GGA-PBEsol run on InAl3BP5 (space group Cm) finished: reciprocal of the direction-averaged inverse hole effective mass = 0.313 m0
HSE06@PBE run on lanthanum fluoroselenide (space group P6_3/mmc) finished: calculated smallest direct gap = 2.809 eV; vs measured: band gap = 2.81 eV (powder, diffuse reflectance)
rVV10 run on Sc2BiSbSe6 (space group Cm) finished: volume = 26.8 A^3/atom
B1WC run on Ba4Ca2SnGeTe8 (space group C2/m) finished: calculated bandgap energy = 2.23 eV
GGA-PBEsol run on hexagonal La2O3 (space group P-3m1), +1% uniaxial strain along [11-20] finished: low-frequency dielectric constant = 26.5; vs measured: unstrained La2O3 (hexagonal, P-3m1): static permittivity = 30
r2SCAN+SOC run on Ni2GeS4 (space group Fd-3m), under biaxial strain of +1.5% in the (001) plane finished: volume = 16.8 A^3/atom
MACE-MPA-0 (machine-learned potential) run on Co4PdFe (space group Pmm2) (remark: without LO-TO splitting) finished: maximum zone-center phonon frequency (no LO-TO splitting) = 223 cm-1
GGA-PBEsol run on Fe7Sn (space group I4/mmm) finished: lattice constant a = 4.022 Å, cell length c = 11.90 Å, calculated density = 8.793 g/cm^3, average nearest-neighbor distance = 2.464 Å, minimum distance from Sn to its nearest neighbors = 2.581 Å, longest Sn bond length in the first coordination shell = 2.973 Å
r²SCAN run on Mg2Pt4AlGa3 (space group C2) finished: DOS within ~0.4 eV of EF = 0.339 states/eV per atom, energy relative to the ordered Fmm2 structure = -0.515 meV/atom
PET-OMAD-S (machine-learned potential) run on PbSnBeSe3 (space group I4mm) finished: formation energy = -0.33 eV/atom
HSE run on Y2AsSb (space group P-6m2) (remark: doubtful: it includes the strain energy of another functional's geometry) finished: formation energy = -1.53 eV/atom
rev-vdW-DF2 run on bcc columbium, +1.6% biaxial strain in (110), no Poisson relaxation finished: calculated bandgap energy = 0.00 eV; vs measured: unstrained Nb (Im-3m): band gap = 0 eV (a metal, no gap)